{"formula": "tantalum vanadium oxide TaVO₅", "sg": "Cmmm, No. 65", "xc": "PET-MAD-S 1.6 (machine-learned potential)", "volume [Å³/atom]": 17.1, "lab value": "TaVO5 (Pnma): volume = 16.19 Å³/atom (diffraction)"}
{"formula": "WReSe3Te", "sg": "P3m1", "xc": "rev-vdW-DF2", "volume [Å³/atom]": 21.9}
{"formula": "Ga4PAs2Sb", "sg": "Pmm2", "xc": "DFT-PBEsol", "lowest optical phonon at the zone centre (negative if imaginary) [cm⁻¹]": 55.39}
{"formula": "yttrium lutetium aluminum oxide YLuAl₂O₆", "sg": "P3̄m1, No. 164", "case": "uniaxial strain ∥ [0001]: +2.4%", "xc": "DFT-PBEsol", "volume [Å³/atom]": 11.6}